At the rev-vdW-DF2 level, the (110) surface of Nb2Mo3 (I4/mmm) (9.0 Å film) shows a density of states within about 0.2 eV of the Fermi level of 0.811 states/eV per atom.
At the PBEsol level, Pt2GeSi (P21/m) shows a density of states within about 0.2 eV of the Fermi level of 0.243 states/eV per atom.
According to vdW-DF-cx, the (110) surface of TiSiGe (F222) (8.5 Å film) (remark: doubtful: it includes the strain energy of another functional's geometry) has a surface energy of 2.2 J/m2.
Experiment gives ZnS (P63mc) a band gap of 3.91 eV (2H, 2 K, gap at Gamma). According to r²SCAN, wurtzite ZnS (P63mc) has a theoretical band gap of 2.8 eV.
According to PBE+D3(BJ), boron substituting for silicon (BSi) in Ge3Si3N8 (P-6) (substituted fraction x = 1/6) (remark: doubtful: it includes the strain energy of another functional's geometry) has a substitution energy of 2.9 eV.
At the AM05 level, the (010) surface plane of HfTiSi4 (Amm2) (film thickness 3.6 Å) shows a density of states within about 0.2 eV of the Fermi level of 0.954 states/eV per atom.
At the PBE0@PBE level, a (100) surface slab of SnO2 (thickness t ≈ 7 Å) shows an electron affinity of 6.1 eV.
At the GFN1-xTB (tight binding) level, Ag4Br3Cl (Pm-3m) shows a shear modulus (Hill average) of 9.60 GPa, a Young's modulus (Hill average) of 27.21 GPa, an energy of mixing from AgBr and AgCl in the Fm-3m structure of -4.794 meV/atom, a Poisson's ratio (Hill average) of 0.417, a longitudinal speed of sound in a polycrystal of 3.349 km/s and a transverse speed of sound in a polycrystal of 1.263 km/s.
At the PBEsol level, the (001) surface plane of beta-MoB (Cmcm) (film thickness 6.1 Å) shows a density of states within about 0.2 eV of the Fermi level of 0.670 states/eV per atom.
At the r²SCAN level, the (110) surface plane of Al2Pd3 (I4/mmm) (film thickness 4.4 Å) (remark: doubtful) shows a density of states within about 0.2 eV of the Fermi level of 0.461 states/eV per atom.
According to RPBE, Ta2NbGe6 (C222) has a density of states at the Fermi level of 0.448 states/eV per atom.
Measurements on BaZr0.5Sn0.5O3 (alloy, Pm-3m) find a band gap of 4.2 eV (UV-vis diffuse reflectance at room temperature). At the PBE level, Ba2ZrSnO6 (Fm-3m) shows a theoretical widest gap near the Fermi level of 3.672 eV and a theoretical gap between filled and empty levels of 3.672 eV.